Rb₃TlF₆ (space group Fm3̄m); r²SCAN (remark: without LO-TO splitting); highest zone-center phonon: 493 cm⁻¹
Cs₅AgCl₄ (space group P4/mmm); r²SCAN (remark: without LO-TO splitting); highest zone-center phonon: 151 cm⁻¹
Na2ThF6 (space group P321); r²SCAN+rVV10 (remark: without LO-TO splitting); highest zone-center phonon: 464 cm⁻¹
NbSbO₄ (space group Pnna); r²SCAN (remark: without LO-TO splitting); highest zone-center phonon: 917 cm⁻¹
Li4Ca3Si2N6 (space group C2/m); r²SCAN (remark: without LO-TO splitting); highest zone-center phonon: 894 cm⁻¹
hexagonal LaCl3 (space group P63/m); r²SCAN+rVV10 (remark: without LO-TO splitting); highest zone-center phonon: 258 cm⁻¹; vs measured: highest zone-centre phonon 217 cm⁻¹ (Raman scattering)
NaLi₂BN₂ (space group I4mm); r²SCAN (remark: without LO-TO splitting); highest zone-center phonon: 1731 cm⁻¹
Cs₂ZrCl₆ (space group Fm3̄m); r²SCAN (remark: without LO-TO splitting); highest zone-center phonon: 319 cm⁻¹
LiV₂ReO₉ (space group P3m1); r²SCAN (remark: without LO-TO splitting); highest zone-center phonon: 1086 cm⁻¹
thortveitite (Sc₂Si₂O₇) (space group C2/m); r²SCAN (remark: without LO-TO splitting); highest zone-center phonon: 1159 cm⁻¹
LaPaO4 (space group R-3m); r²SCAN (remark: without LO-TO splitting); highest zone-center phonon: 604 cm⁻¹
TlScTe₂ (space group R3̄m); r²SCAN+rVV10 (remark: without LO-TO splitting); highest zone-center phonon: 236 cm⁻¹
Li2CdF4 (space group Cmmm); r²SCAN (remark: without LO-TO splitting); highest zone-center phonon: 507 cm⁻¹
NaCaBO₃ (space group C2/m); r²SCAN (remark: without LO-TO splitting); highest zone-center phonon: 1253 cm⁻¹
K₃TaO₄ (space group Pmn2₁); r²SCAN (remark: without LO-TO splitting); highest zone-center phonon: 838 cm⁻¹
KI₂O₅F (space group P2₁); r²SCAN+rVV10 (remark: without LO-TO splitting); highest zone-center phonon: 853 cm⁻¹
ordered MgSn₀.₅Ge₀.₅P₂ (space group I4̄); r²SCAN (remark: without LO-TO splitting); highest zone-center phonon: 381 cm⁻¹
KAcO₂ (space group P6₃/mmc); r²SCAN (remark: without LO-TO splitting); highest zone-center phonon: 410 cm⁻¹
Na₂AlBS₄ (space group C2/c); r²SCAN+rVV10 (remark: without LO-TO splitting); highest zone-center phonon: 685 cm⁻¹
Rb2P3 (space group Fmmm); r²SCAN+rVV10 (remark: without LO-TO splitting); highest zone-center phonon: 521 cm⁻¹
AgBiTi₂O₆ (space group R3); HSE06 (remark: without LO-TO splitting); highest zone-center phonon: 828 cm⁻¹
Ba2ZrTiS6 (space group I4/m); r²SCAN+rVV10 (remark: without LO-TO splitting); highest zone-center phonon: 433 cm⁻¹
KGe₃P₃ (space group Pmc2₁); r²SCAN+rVV10 (remark: without LO-TO splitting); highest zone-center phonon: 400 cm⁻¹
ordered Na₀.₅Li₀.₅Cl (space group P4/mmm); r²SCAN (remark: without LO-TO splitting); highest zone-center phonon: 246 cm⁻¹
CaMg(PO4)F (space group C2/c); r²SCAN (remark: without LO-TO splitting); highest zone-center phonon: 1067 cm⁻¹
K₂PdTe (space group Cmcm); r²SCAN+rVV10 (remark: without LO-TO splitting); highest zone-center phonon: 195 cm⁻¹
Sn₂SeBr₂ (space group R3̄m); r²SCAN+rVV10 (remark: without LO-TO splitting); highest zone-center phonon: 164 cm⁻¹
Na₂ThTi₃O₉ (space group P2₁/c); r²SCAN (remark: without LO-TO splitting); highest zone-center phonon: 858 cm⁻¹
beta-CsSnBr₃; r²SCAN+rVV10 (remark: without LO-TO splitting); highest zone-center phonon: 155 cm⁻¹
CaO2 (space group Pnma); HSE06 (remark: without LO-TO splitting); highest zone-center phonon: 958 cm⁻¹
Li₃AuSe₂ (space group R3̄c); r²SCAN+rVV10 (remark: without LO-TO splitting); highest zone-center phonon: 325 cm⁻¹
Pb2PoSe (space group R-3m); r²SCAN+rVV10 (remark: without LO-TO splitting); highest zone-center phonon: 139 cm⁻¹